GGA-PBEsol predicts that tetragonal Ti2EuBaO6 (P4/mmm) has a lattice parameter along the a axis of 5.568 Å and a lattice constant c of 3.918 Å.
r²SCAN gives Cd substituting for Al (6-fold site) in Sc3YAl2N6 (C2) (1 in 6) (remark: doubtful: the moment doesn't fit the electron count, so bands are partly filled on this k-mesh) a theoretical largest eigenvalue gap in the neighborhood of the Fermi level of 1.225 eV and a theoretical energy of the lowest unoccupied state relative to the highest occupied state of 0.000 eV.
GGA-PBE gives the (101) surface of θ-Al2Cu (I4/mcm) (5.7 Å film) a DOS within ~0.2 eV of EF of 0.328 states/eV per atom.
GGA-PBEsol gives the point defect Si_C in a sheet of C (1 in every 32 substituted) (remark: doubtful) a VBM depth below vacuum of 4.51 eV.
GGA-PBEsol gives the neutral point defect V_Al (site 3 of 3) in rhombohedral Al3ScO6 (R3) (supercell of 40 atoms) a net spin magnetization integrated over the cell of 3 Bohr magnetons and a maximum site-projected spin moment of 0.258 Bohr magnetons.
LDA gives a 2D sheet of ReMo2S5Se a theoretical bandgap of 0.00 eV.
PBE+D3(BJ) predicts that monoclinic MoW2S6 (Cm) has an average volume per atom of 17.3 Å³/atom.
LDA predicts that the (001) surface of MnS2 (Pa-3) (5.5 Å film) (remark: doubtful) has a DOS within ~0.2 eV of EF of 0.192 states/eV per atom and a spin polarization P close to the Fermi level of -96.05 %.
LDA gives the (110) surface of FePtNi2 (Pmmm) (4.2 Å film) a work function of 5.39 eV.
LDA gives nantokite (CuCl) a longitudinal sound velocity vl (polycrystalline) of 4.267 km/s, a S-wave velocity of the polycrystalline material of 1.399 km/s and a Debye temperature derived from elastic moduli of 180.7 K. Measurements on CuCl (F-43m) find a longitudinal speed of sound of 3.512 km/s (zincblende, Hill average from single-crystal stiffnesses, ultrasonic pulse), a transverse speed of sound of 1.456 km/s (zincblende, Hill average from single-crystal stiffnesses, ultrasonic pulse) and a Debye temperature of 240 K (sphalerite, 300 K).
GGA-PBEsol predicts that rhombohedral Nb2CO (R-3m) has a lattice parameter along the a axis of 3.154 Å and a lattice constant c of 15.61 Å.
PET-MAD-S 1.6 (machine-learned potential) predicts that Cu2In2STe3 (C2) has a bulk modulus K of 52 GPa.
GGA-PBEsol gives the neutral point defect B_i in L12 Au3Pd (in the gold-rich limit, using a cell of 32 atoms) a formation energy E_f of 0.34 eV.
PBE+D3(BJ) predicts that rhombohedral WSSe (R3m) has an average volume per atom of 18.5 Å³/atom.
PBE+U predicts that Fe2O3 (R-3c) has a net magnetization of 2.00 μB/atom. As measured, Fe2O3 (R-3c) has a saturation moment per atom of 0.002 μB (α (hematite), in a saturating field, along perpendicular to [111], weak ferromagnetic moment of canted antiferromagnet).
GGA-PBE gives fcc Au a lattice parameter along the a axis of 4.154 Å, a crystallographic density Dx of 18.26 g/cm3, a nearest-neighbor distance averaged over all atoms of 2.937 Å and a minimum interatomic distance of 2.937 Å. In the lab, it shows a = 4.078 Å (fcc, 298 K) and a density of 19.3 g/cm³ (pure).
MACE-MPA-0 (machine-learned potential) gives the (001) surface of CoAl2 (P2/m) (12.7 Å film) a surface formation energy of 1.64 J/m2.
GGA-PBEsol gives the point defect Ga_Si (site 3 of 3) in trigonal HfSiC2 (P3m1) (1 in every 9 substituted) (remark: doubtful) a net spin magnetization integrated over the cell of 0.478 Bohr magnetons and a maximum site-projected spin moment of 0.036 Bohr magnetons.
PBE+D3 gives the (10-10) surface of wurtzite AlP (P63mc) (13.4 Å film) (remark: doubtful: it includes the strain energy of another functional's geometry) a surface formation energy of 1.00 J/m2.
PBE+D3(BJ) predicts that a 2D sheet of monoclinic SiS2 (P2_1/c) (3L) has an effective mass of electrons of 0.84 mₑ.
WC gives trigonal ZrTe2 (P-3m1) a DOS within ~0.2 eV of EF of 0.337 states/eV per atom and an average vF of 5.614 10⁵ m/s.
GGA-PBEsol predicts that the neutral point defect V_Al (next to 9 Al and 3 Cd) in rhombohedral Al4Cd (R-3m) (supercell of 35 atoms) has an average displacement of first-nearest-neighbor atoms away from the defect site of -0.072 Å and a maximum atomic displacement in the host lattice of 0.246 Å.
SevenNet-l3i5 (machine-learned potential) gives tetragonal HfO2(100) (P4_2/nmc) (9.0 Å slab) a surface formation energy of 1.40 J/m2.
r²SCAN+D3(BJ) predicts that a 2D sheet of trigonal H2CdO2 (P-3m1) (4L) has a cleaving energy of 0.61 J/m2.
PBE+D3(BJ) gives a neutral Br interstitial in CdCl2-type CdBr2 (R-3m) (36-atom cell) a theoretical largest eigenvalue gap in the neighborhood of the Fermi level of 0.885 eV and a theoretical energy of the lowest unoccupied state relative to the highest occupied state of 0.488 eV. In experiments on undoped CdBr2 (R-3m), the optical gap is 4.96 eV (lowest exciton absorption band).
HSE06@PBE gives a 2D sheet of monoclinic ordered MoS0.5Se1.5 (P2/m) (thickness 1 layer) a theoretical minimum direct band gap of 2.137 eV.
SevenNet-l3i5 (machine-learned potential) predicts that tetragonal Al2NiPt(110) (P4/mmm) (8.4 Å slab) has a surface formation energy of 1.26 J/m2.
LDA gives monoclinic PdRbCsBr3Cl3 (C2) (remark: doubtful: it includes the strain energy of another functional's geometry) a formation energy of -1.45 eV per atom.
HSE predicts that a (11-20) slab of GaLiSe2 (ca. 8 Å thick, in the ordered crystal's own setting, outermost Se sites occupied by Te) has a theoretical minimum direct band gap of 2.129 eV.
rev-vdW-DF2 predicts that a 2D sheet of orthorhombic ordered W0.5Mo0.5Te2 (Pmma) (3L) (remark: doubtful) has a hole conductivity effective mass (directional harmonic mean) of 2.064 mₑ.
GGA-PBEsol predicts that tetragonal GeSc2S4(100) (I-4m2) (5.2 Å slab) has a surface formation energy of 0.32 J/m2.
PW91 gives the (001) surface of SnC (Pnnm) (7.1 Å film) (remark: doubtful: it includes the strain energy of another functional's geometry) a surface formation energy of 0.37 J/m2.